Calculated properties

compound & symmetry & system & theory & remark & result & experiment \\
\hline
HfPd$_2$Al & Fm$\bar{3}$m & lattice parameters set to HfCu$_2$Al values & PBEsol & - & electronic DOS in a window of about ±0.2 eV centered on the Fermi energy 0.554 states/eV per atom; Fermi velocity averaged over the Fermi surface 4.633 10⁵ m/s & - \\
MoRuRhAl & P4mm & lattice parameters set to NbRuRhAl values & PBE & - & electronic DOS in a window of about ±0.2 eV centered on the Fermi energy 0.813 states/eV per atom; Fermi velocity averaged over the Fermi surface 3.522 10⁵ m/s & - \\
C15 ZrZn$_2$ & - & - & PBEsol & - & electronic DOS in a window of about ±0.2 eV centered on the Fermi energy 1.231 states/eV per atom; direction-averaged Drude plasma frequency 4.043 eV; orientationally averaged ρλ figure of merit 9.712 10⁻¹⁶ Ω m² & - \\
NbMo3 & P4/mmm & - & PBE & - & electronic DOS in a window of about ±0.2 eV centered on the Fermi energy 0.510 states/eV per atom; Fermi velocity averaged over the Fermi surface 7.091 10⁵ m/s & - \\
WMoN & I$\bar{4}$m2 & - & PBEsol & - & electronic DOS in a window of about ±0.2 eV centered on the Fermi energy 0.642 states/eV per atom; direction-averaged Drude plasma frequency 5.287 eV; Drude plasma frequency for light polarized in the basal plane 5.606 eV; Drude plasma energy ħω_p along the c axis 4.584 eV; orientationally averaged ρλ figure of merit 8.085 10⁻¹⁶ Ω m²; resistivity–mean free path product in the basal plane 7.268 10⁻¹⁶ Ω m² & - \\
W3Nb & Pm-3m & - & WC & - & electronic DOS in a window of about ±0.2 eV centered on the Fermi energy 1.448 states/eV per atom; Fermi velocity averaged over the Fermi surface 3.462 10⁵ m/s & - \\
9R Li & R-3m & - & PBEsol & - & electronic DOS in a window of about ±0.2 eV centered on the Fermi energy 0.495 states/eV per atom; Fermi velocity averaged over the Fermi surface 7.718 10⁵ m/s; direction-averaged Drude plasma frequency 6.524 eV; Drude plasma frequency for light polarized in the basal plane 6.496 eV; Drude plasma energy ħω_p along the c axis 6.579 eV; orientationally averaged ρλ figure of merit 9.610 10⁻¹⁶ Ω m² & Li (Im-3m): plasma energy 6.4 eV (by fitting optical data), plasma energy 6.4 eV (Drude fit to optical data) \\
InBNSb & R3m & - & SCAN & - & electronic DOS in a window of about ±0.2 eV centered on the Fermi energy 0.115 states/eV per atom & - \\
TaWMoP$_3$ & P3m1 & - & r2SCAN & - & electronic DOS in a window of about ±0.2 eV centered on the Fermi energy 0.425 states/eV per atom; VRH shear modulus G 140.2 GPa; isotropic Young's modulus in the Voigt–Reuss–Hill (VRH) scheme 349.4 GPa; C11 344.7 GPa; C12 130.9 GPa; C13 166.3 GPa & - \\
MoRhAl$_2$ & P4/mmm & - & r2SCAN & - & electronic DOS in a window of about ±0.2 eV centered on the Fermi energy 0.532 states/eV per atom; Fermi velocity averaged over the Fermi surface 6.096 10⁵ m/s; VRH shear modulus G 100.9 GPa; isotropic Young's modulus in the Voigt–Reuss–Hill (VRH) scheme 257.9 GPa; C11 349.7 GPa; C12 82.47 GPa & - \\
MgAg$_2$In & Fm$\bar{3}$m & - & PBEsol & - & electronic DOS in a window of about ±0.2 eV centered on the Fermi energy 0.202 states/eV per atom; Fermi velocity averaged over the Fermi surface 14.37 10⁵ m/s; VRH shear modulus G 24.62 GPa; isotropic Young's modulus in the Voigt–Reuss–Hill (VRH) scheme 67.23 GPa; C11 91.19 GPa; C12 79.15 GPa & - \\
IrAg & P$\bar{6}$m2 & lattice parameters set to IrCu values & PBE & - & electronic DOS in a window of about ±0.2 eV centered on the Fermi energy 1.166 states/eV per atom; Fermi velocity averaged over the Fermi surface 3.271 10⁵ m/s & - \\
Ir$_2$Sb & Fm$\bar{3}$m & - & PBE & - & electronic DOS in a window of about ±0.2 eV centered on the Fermi energy 0.342 states/eV per atom; Fermi velocity averaged over the Fermi surface 9.538 10⁵ m/s; VRH shear modulus G 62.69 GPa; isotropic Young's modulus in the Voigt–Reuss–Hill (VRH) scheme 170.1 GPa; C11 293.4 GPa; C12 150.8 GPa & - \\
AlB2-type ScB$_2$ & - & ε$_{biax}$ = -1.6% in the (10$\bar{1}$0) plane & optB88-vdW & - & electronic DOS in a window of about ±0.2 eV centered on the Fermi energy 0.294 states/eV per atom; Fermi velocity averaged over the Fermi surface 5.937 10⁵ m/s & - \\
NbAl & P$\bar{3}$m1 & - & PBE & - & electronic DOS in a window of about ±0.2 eV centered on the Fermi energy 0.713 states/eV per atom; Fermi velocity averaged over the Fermi surface 3.907 10⁵ m/s & - \\
rocksalt ZrN & - & (001) in-plane biaxial strain of +3.6%, no out-of-plane cell relaxation & r2SCAN & - & electronic DOS in a window of about ±0.2 eV centered on the Fermi energy 0.347 states/eV per atom; Fermi velocity averaged over the Fermi surface 9.763 10⁵ m/s; direction-averaged Drude plasma frequency 8.397 eV; Drude plasma frequency for light polarized in the basal plane 8.269 eV; Drude plasma energy ħω_p along the c axis 8.648 eV; orientationally averaged ρλ figure of merit 7.100 10⁻¹⁶ Ω m² & ZrN (Fm-3m): plasma energy 8.07 eV (film, 295 K, Drude-Lorentz fit to published optical spectra), plasma energy 8.08 eV (film, Drude-Lorentz fit to a published dielectric function), plasma energy 8.07 eV (at room temperature, by spectroscopic ellipsometry, on an epitaxial film) \\
rocksalt TaC & Fm$\bar{3}$m & - & r2SCAN & - & electronic DOS in a window of about ±0.2 eV centered on the Fermi energy 0.299 states/eV per atom; Fermi velocity averaged over the Fermi surface 10.20 10⁵ m/s; direction-averaged Drude plasma frequency 8.435 eV; orientationally averaged ρλ figure of merit 7.005 10⁻¹⁶ Ω m² & plasma energy 7.9 eV (fit to optical phase data) \\
Y2Si & R-3m & - & PW91 & - & electronic DOS in a window of about ±0.2 eV centered on the Fermi energy 1.141 states/eV per atom; Fermi velocity averaged over the Fermi surface 2.409 10⁵ m/s & - \\
rock-salt TiC & Fm-3m & +1.6% biaxial strain in the (110) plane, other dimensions held & r2SCAN & - & electronic DOS in a window of about ±0.2 eV centered on the Fermi energy 0.133 states/eV per atom; direction-averaged Drude plasma frequency 3.786 eV; orientationally averaged ρλ figure of merit 23.50 10⁻¹⁶ Ω m²; strain-induced change in total energy 10.09 meV per atom; average in-plane stress (tensile positive) 9.636 GPa & - \\
kotulskite (PdTe) & P63/mmc & at 3 GPa & PBE & - & electronic DOS in a window of about ±0.2 eV centered on the Fermi energy 0.482 states/eV per atom; Fermi velocity averaged over the Fermi surface 5.910 10⁵ m/s & - \\
hcp Hf & P63/mmc & at 3 GPa & WC & - & electronic DOS in a window of about ±0.2 eV centered on the Fermi energy 0.789 states/eV per atom; Fermi velocity averaged over the Fermi surface 3.498 10⁵ m/s & - \\
PdTe2 & P-3m1 & at 3 GPa & PBE & - & electronic DOS in a window of about ±0.2 eV centered on the Fermi energy 0.492 states/eV per atom; Fermi velocity averaged over the Fermi surface 6.748 10⁵ m/s & - \\
L12 ScAl$_3$ & - & - & revPBE & - & electronic DOS in a window of about ±0.2 eV centered on the Fermi energy 0.345 states/eV per atom; Fermi velocity averaged over the Fermi surface 6.912 10⁵ m/s & - \\
WMoCuAl$_5$ & P4/mmm & - & r2SCAN & - & electronic DOS in a window of about ±0.2 eV centered on the Fermi energy 0.094 states/eV per atom; VRH shear modulus G 115.0 GPa; isotropic Young's modulus in the Voigt–Reuss–Hill (VRH) scheme 279.4 GPa; C11 274.3 GPa; C12 145.0 GPa; C13 74.93 GPa & - \\
CsCl-type CuY & - & - & PBE & - & electronic DOS in a window of about ±0.2 eV centered on the Fermi energy 0.602 states/eV per atom; Fermi velocity averaged over the Fermi surface 5.696 10⁵ m/s & - \\
TaGa$_3$ & I4/mmm & - & PBEsol & - & electronic DOS in a window of about ±0.2 eV centered on the Fermi energy 0.194 states/eV per atom; direction-averaged Drude plasma frequency 2.637 eV; Drude plasma frequency for light polarized in the basal plane 2.635 eV; Drude plasma energy ħω_p along the c axis 2.641 eV; orientationally averaged ρλ figure of merit 37.60 10⁻¹⁶ Ω m²; resistivity–mean free path product in the basal plane 41.51 10⁻¹⁶ Ω m² & - \\
rocksalt LaS & Fm$\bar{3}$m & (001) in-plane biaxial strain of +2%, no out-of-plane cell relaxation & WC & - & electronic DOS in a window of about ±0.2 eV centered on the Fermi energy 0.590 states/eV per atom; Fermi velocity averaged over the Fermi surface 6.725 10⁵ m/s & - \\
Ag$_3$Sn & P$\bar{3}$m1 & - & PBE & - & electronic DOS in a window of about ±0.2 eV centered on the Fermi energy 0.293 states/eV per atom; Fermi velocity averaged over the Fermi surface 11.17 10⁵ m/s & - \\
SnTe & R$\bar{3}$m & lattice parameters set to GeTe values & PBEsol & doubtful & electronic DOS in a window of about ±0.2 eV centered on the Fermi energy 0.117 states/eV per atom & - \\
YNi$_2$B$_2$C & I4/mmm & ε$_{biax}$ = -3% in the (001) plane & PBE & - & electronic DOS in a window of about ±0.2 eV centered on the Fermi energy 0.486 states/eV per atom; strain-induced change in total energy 19.88 meV per atom; average in-plane stress (tensile positive) -10.72 GPa & - \\
cubic ReO$_3$ & Pm$\bar{3}$m & ε$_{biax}$ = -1.2% in the (001) plane & PBE & doubtful & electronic DOS in a window of about ±0.2 eV centered on the Fermi energy 0.210 states/eV per atom & - \\
WP & P$\bar{6}$m2 & - & r2SCAN & - & electronic DOS in a window of about ±0.2 eV centered on the Fermi energy 0.363 states/eV per atom; Fermi velocity averaged over the Fermi surface 7.036 10⁵ m/s; direction-averaged Drude plasma frequency 6.007 eV; Drude plasma frequency for light polarized in the basal plane 5.600 eV; Drude plasma energy ħω_p along the c axis 6.749 eV; orientationally averaged ρλ figure of merit 10.55 10⁻¹⁶ Ω m² & - \\